Calculated properties

Formula  Space group  Case  observed  Method  Average volume per atom [Å³/atom]
hexagonal iron gallium antimonide Fe6GaSb  P-6m2  no spin  -  DFT (PBE)  12.0
MoP  P63/mmc  -  MoP (P-6m2): volume 14.35 Å³/atom (diffraction)  rev-vdW-DF2  14.4